## SrCuBr<sub>4</sub> in I4/mcm
r2SCAN meta-GGA results
V/N: 29.8 A^3/atom

## ZrAgGa in P63/mmc
HISS+SOC results
V/N: 18.3 A^3/atom

## Pd<sub>3</sub>NiGe<sub>4</sub> in Pm
r2SCAN meta-GGA results
V/N: 15.5 A^3/atom

## NbW<sub>3</sub>Ni<sub>4</sub>Ge<sub>4</sub> in Pm, ε<sub>biax</sub> = -0.75% in the (001) plane
r2SCAN meta-GGA results
V/N: 13.5 A^3/atom

## Pd<sub>3</sub>Au<sub>2</sub>AgIn<sub>2</sub> in R3m
HSE06 hybrid DFT results
V/N: 17.2 A^3/atom

## hexagonal WC
DFT (PBEsol) results
V/N: 10.3 A^3/atom
measured: volume = 10.38 Å³/atom (diffraction)

## SrPdBr6 in R-3, +2% uniaxial strain along [1-100]
PET-OMAD-S (machine-learned potential) results
V/N: 29.5 A^3/atom

## Fe<sub>5</sub>Co<sub>6</sub>In in Immm, ε<sub>biax</sub> = -0.8% in the (001) plane
MACE-MPA-0 (machine-learned potential) results
V/N: 12.1 A^3/atom